DFT results

[r2SCAN] B1 lanthanum monosulfide: r2SCAN electron-phonon resistivity at 300 K in the lowest-resistivity direction = 17.19 uOhm cm, resistivity anisotropy ρ_max/ρ_min (r2SCAN) = 1, electrical resistivity due to phonon scattering at 77 K, calculated with Ziman's formula and the r2SCAN functional = 3.02 uOhm cm, temperature coefficient of resistivity (TCR) due to electron-phonon scattering at 300 K, calculated with r2SCAN = 0.36 % per K, Drude relaxation time at 300 K (r2SCAN) = 8.4 fs, unscreened plasma frequency ω_p from the r²SCAN functional = 5.82 eV
[HSE06] Li₂MoO₆Te [R3]: calculated smallest valence-to-conduction band separation at the same k-point = 3.78 eV
[r2SCAN with spin-orbit coupling] HgLi₂I₄ [P4̄m2]: VBM k-linear spin-splitting strength (r2SCAN+SOC) = 0.32 eV Å, valley splitting at the valence band maximum (r2SCAN) = 0.000 meV
[r2SCAN] BaGa4B5 [P4/mmm]: width of the hyperbolic energy window = 0.05 eV, CIELAB chroma = 5, CIELAB L* = 92, CIELAB a* = 0.00, color coordinate b* = 5, smallest principal plasma frequency ħω_p = 0.93 eV
[r2SCAN] Ti₂O₃F [P4/mmm]: magnetic moment per atom = 0.00 μB per atom
[DD-r2SCANH with spin-orbit coupling] Tl₂(C₃H₆)(B₁₂H₁₂) [R3]: smallest vertical gap relative to the band gap E_g, both from DD-r2SCANH = 0.23 eV
[r2SCAN+rVV10] GaB₂F₇ [Cm]: mass density = 2.74 g/cc, energy above the lowest-energy combination of other phases = 19 meV/atom, atomization energy per atom = 4.97 eV atom⁻¹
[r2SCAN] In₄AuLi [P4/nbm]: cell volume per atom = 21.6 Å³ per atom
[r2SCAN] NiSrN [P4₂/mmc]: formation energy from the elements = -0.64 eV atom⁻¹
[r2SCAN, for the best-conducting or the mean polarisation] LiMgPd2Sb2 [I-42d]: energy of the first plasmon for the polarisation of highest conductivity or averaged over polarisations = 2.61 eV
[r2SCAN+rVV10] grumiplucite (HgBi₂S₄): calculated smallest valence-to-conduction band separation at the same k-point = 1.29 eV; vs experiment: band gap 1.41 eV (powder, diffuse reflectance)
[r2SCAN+rVV10] Tl4ICl3 [Im-3m]: lowest optical phonon frequency at Γ = -22 1/cm, highest zone-centre vibrational frequency including the LO shift = 140 1/cm